DFT results

With optB88-vdW, we obtain for MgO (Fm-3m, cubic) a B0 of 153 GPa. Experimentally, it has a bulk modulus of 163 GPa (periclase, adiabatic).
With LDA (VWN), we obtain for Bi2Te3-type In2Te3 (R-3m, rhombohedral) (remark: doubtful: it includes the strain energy of another functional's geometry) a relative energy E_rel (reference: Imm2 structure) of -5.10 meV atom⁻¹.
Calculations on Rb2Te (P6_3/mmc, hexagonal) (at 6 GPa) with PBE yield an effective mass of electrons of 0.28 m_e.
Calculations on L10-ordered PtFe (under biaxial strain of -4.5% in the (110) plane) with PBEsol (remark: not the ground state) yield a magnetic moment of 0.0 μ_B/atom. Measurements on unstrained PtFe (P4/mmm) find a net moment of 1.7 μB/atom.
With PET-OMAD-S (machine-learned potential), we obtain for ZrSiC2 (P3m1, trigonal) (remark: without LO-TO splitting) a highest-frequency Γ mode without LO–TO splitting of 857 cm-1.
With vdW-DF-C09, we obtain for TiO2-II ([001] axis strained uniaxially by +0.5%) (remark: without LO-TO splitting) a highest-frequency Γ mode without LO–TO splitting of 814 cm-1. Measurements on unstrained TiO2 (rutile, P42/mnm) find a highest zone-centre phonon of 826 cm⁻¹ (Raman).
With PBEsol, we obtain for SnGe9 (R3m, rhombohedral) ([1-100] axis strained uniaxially by -3.6%) a mean atomic volume of 24 A^3/atom.
With LDA+U, we obtain for LiCaAlF6 (P-31c) a mean atomic volume of 11 A^3/atom. Experimentally, LiCaAlF6 (P-31c) has a volume of 11.57 Å³/atom (diffraction).
With PBEsol, we obtain for PbWO5 (Pm, monoclinic) a mean atomic volume of 14 A^3/atom.
Calculations on Ti3InO6 (R3, rhombohedral) with r²SCAN yield an electronic density of states near the Fermi level (within about 0.2 eV) of 0.399 states/eV per atom, a spin polarisation of the electronic states near the Fermi level of 99.62 % and a maximum local spin moment of 0.964 Bohr magnetons.
Calculations on GeSi5 (Pmma, orthorhombic) with GLLB-SC yield a theoretical lowest direct bandgap of 1.115 eV.
With LDA, we obtain for alpha-Ga2O3 (R-3c) (+2% uniaxial strain along [0001]) a hole conductivity effective mass (directional harmonic mean) of 1.293 m_e, a strain energy of 3.497 meV atom⁻¹ and a stress along the uniaxial loading direction (positive for tension) of 5.842 GPa.
With RPBE, we obtain for CSi2 (Cm, monoclinic) an electronic density of states near the Fermi level (within about 0.4 eV) of 0.233 states/eV per atom.
Calculations on cubic RbCaF3 with r²SCAN yield a theoretical lowest direct bandgap of 7.563 eV. Experiment gives RbCaF3 (Pm-3m) a band gap of 10.9 eV.
Calculations on TiNb2CN2 (I4mm) with WC yield an electronic density of states near the Fermi level (within about 0.2 eV) of 0.406 states/eV per atom.
With PBEsol, we obtain for zinc-blende AlP (F-43m) (-1% biaxial strain in the (110) plane) a strain energy of 2.253 meV atom⁻¹ and a direction-averaged in-plane stress σip (positive for tension) of -1.749 GPa.